Calculated properties

Q: What does PBEsol give for Fe₂UB₆ in Immm?
A: The lattice constant a is 3.094 Å, the lattice constant b is 6.026 Å and the lattice constant c is 8.162 Å.
Measurements on Fe2UB6 (Immm) find a = 3.137, b = 6.181, c = 8.225 Å (single crystal, single-crystal X-ray diffraction, on the paper's own axes).